Simulation summary

Compound & Space group & Case & Theory & Remark & Highest Γ-point phonon frequency [cm-1] & measured \\
\hline
orthorhombic Pb$_3$SiGe$_4$ & Amm2, No. 38 & - & r2SCAN meta-GGA & without LO-TO splitting & 308 & - \\
YInO3 & Pnma & +1.5% biaxial strain in the (001) plane & r2SCAN meta-GGA & without LO-TO splitting & 618 & unstrained YInO3 (P63cm): highest zone-centre phonon 611 cm⁻¹ (powder, 295 K, Raman) \\
B20 RuSi & - & ε_[001] = -1.5%, uniaxial & HSE06 hybrid DFT & without LO-TO splitting & 463 & - \\
monoclinic ordered TiTa$_{0.5}$Nb$_{0.5}$Cu$_4$ & C2/m, No. 12 & (010) biaxial strain, ε = -2% & r2SCAN meta-GGA & without LO-TO splitting & 307 & - \\
monoclinic ordered Sc$_{0.25}$In$_{0.5}$Ga$_{0.25}$N & C2/m, No. 12 & (010) biaxial strain, ε = +3% & DFT (PBEsol) & without LO-TO splitting & 568 & - \\
tetragonal Ag$_2$Pd$_3$Zn & P4/mmm, No. 123 & - & HSE06 hybrid DFT & without LO-TO splitting & 206 & - \\
rhombohedral MgBeZn$_2$Se$_4$ & R3m, No. 160 & - & PET-OMAD-S (machine-learned potential) & without LO-TO splitting & 520 & - \\
tetragonal ScPt$_2$Zn & I4/mmm, No. 139 & uniaxially strained by -2.25% along [100], zero transverse strain & MACE-MPA-0 (machine-learned potential) & without LO-TO splitting & 262 & - \\
tetragonal ZrTi$_2$N$_3$ & P4/nmm, No. 129 & - & DFT (PBEsol) & without LO-TO splitting & 613 & - \\
orthorhombic Al$_4$NP$_2$As & Amm2, No. 38 & - & DFT (PBEsol) & without LO-TO splitting & 552 & - \\
W2Ta & Cmcm & on the lattice of W2Mo & MACE-MPA-0 (machine-learned potential) & without LO-TO splitting & 232 & - \\
rhombohedral InAl$_2$ & R$\bar{3}$m, No. 166 & - & HSE06 hybrid DFT & without LO-TO splitting & 249 & - \\
trigonal SiP & P$\bar{3}$m1, No. 164 & (0001) biaxial strain, ε = -0.5% & rev-vdW-DF2 & without LO-TO splitting & 547 & unstrained SiP (Cmc21): highest zone-centre phonon 554 cm⁻¹ (polarised Raman) \\
tetragonal Na$_2$HOCl & P4mm, No. 99 & - & r2SCAN+D3(BJ) & without LO-TO splitting & 3764 & - \\
MgHgZn2Te4 & R3m & - & DFT (PBEsol) & without LO-TO splitting & 270 & - \\
IrPt3 & P4/mmm & - & DFT (PBEsol) & without LO-TO splitting & 193 & - \\
cubic CsRb$_2$P & Fm$\bar{3}$m, No. 225 & keeping the CsRb$_2$As lattice & r2SCAN meta-GGA & without LO-TO splitting & 96 & - \\
trigonal CaCd$_2$As$_2$ & P$\bar{3}$m1, No. 164 & - & DFT (PBEsol) & without LO-TO splitting & 186 & - \\
tetragonal Ni$_2$B & I4/mcm, No. 140 & (001) biaxial strain, ε$_∥$ = +2%, ε$_⊥$ = 0 & r2SCAN meta-GGA & without LO-TO splitting & 450 & - \\
TiWSi & P4/nmm & - & r2SCAN meta-GGA & without LO-TO splitting & 397 & - \\
tetragonal SrAu$_2$Zn$_2$ & I4/mmm, No. 139 & - & DFT (PBEsol) & without LO-TO splitting & 158 & - \\
orthorhombic HfRhNiCu & Pmmm, No. 47 & - & MACE-MPA-0 (machine-learned potential) & without LO-TO splitting & 228 & - \\
tetragonal ordered In$_{0.5}$Ga$_{0.25}$Al$_{0.25}$N & I$\bar{4}$, No. 82 & - & DFT (PBEsol) & without LO-TO splitting & 670 & - \\
tetragonal VMo$_2$ & I4/mmm, No. 139 & - & HISS & without LO-TO splitting & 335 & - \\
tetragonal Mn$_3$Ge & I4/mmm, No. 139 & - & r2SCAN meta-GGA & not the ground state; doubtful: it relaxed to a cell whose proportions differ from the given one's by over 8%; without LO-TO splitting & 274 & - \\
orthorhombic ordered Cs$_{0.5}$Li$_{0.5}$CuBr$_2$ & I222, No. 23 & ε_[100] = +1%, uniaxial & DFT (PBEsol) & without LO-TO splitting & 311 & - \\
orthorhombic YSF & Pnma, No. 62 & (001) biaxial strain, ε = -3% & r2SCAN+D3(BJ) & without LO-TO splitting & 484 & - \\
monoclinic Sr$_2$ThAg$_2$S$_5$ & C2/m, No. 12 & - & MACE-MPA-0 (machine-learned potential) & without LO-TO splitting & 272 & - \\
CuAg & P-6m2 & - & EAM (force field) & without LO-TO splitting & 213 & - \\
tetragonal ordered Hf$_{0.5}$Zr$_{0.5}$GeO$_4$ & I$\bar{4}$m2, No. 119 & (100) biaxial strain, ε = -1.5% & r2SCAN meta-GGA & without LO-TO splitting & 948 & - \\
orthorhombic LaCuSe$_2$ & Pmma, No. 51 & keeping the LaCuS$_2$ lattice & MACE-MPA-0 (machine-learned potential) & without LO-TO splitting & 304 & - \\
CuCNS & P63mc & -1% biaxial strain in the (10-10) plane & r2SCAN meta-GGA & without LO-TO splitting & 2219 & unstrained CuCNS (3-layer polytype, R3m): highest zone-centre phonon 2173 cm⁻¹ (powder, Raman) \\